{"compound": "orthorhombic DyFeO₃", "method": "r²SCAN+U", "lattice constant a [Å]": 5.599, "lattice constant b [Å]": 7.617, "lattice constant c [Å]": 5.272, "experimental value": "a = 5.596, b = 7.629, c = 5.301 Å (293 K, diffraction, on the paper's own axes)"}
{"compound": "BiMg₂VO₆", "space_group": "Pnma", "method": "HSE06", "energy of formation [eV/atom]": -2.33}
{"compound": "rocksalt ZrN", "method": "PBEsol", "volume [Å³/atom]": 11.8, "experimental value": "volume 11.99 Å³/atom (diffraction)"}
{"compound": "rocksalt NaCl", "method": "SCAN", "elastic constant C33 [GPa]": 67.7, "elastic constant C44 [GPa]": 14.6, "elastic constant C66 [GPa]": 14.6, "experimental value": "C44 12.8 GPa (cubic, single crystal, 298 K, adiabatic), C66 12.8 GPa (single crystal)"}
{"compound": "calcite CaCO₃", "method": "SCAN", "bulk modulus [GPa]": 85, "experimental value": "bulk modulus 76.8 GPa (calcite, isotropic polycrystal average)"}
{"compound": "KOs₂O₆", "space_group": "Fd3̄m", "method": "MS2", "spin moment of Os [μB]": 0.00}
{"compound": "ε-FeSi", "method": "r²SCAN+rVV10", "remark": "in its own antiferromagnetic order", "net moment [μB/atom]": 0.00, "experimental value": "FeSi (phase not stated): saturation moment per atom 0.1 μB (5 K, disordered alloy, per Fe atom, magnetisation measurements)"}
{"compound": "Rb₂CO₃", "space_group": "P2₁/c", "method": "r²SCANh", "lattice constant a [Å]": 5.855, "lattice constant b [Å]": 10.025, "lattice constant c [Å]": 7.394, "cell angle β [degrees]": 98.19}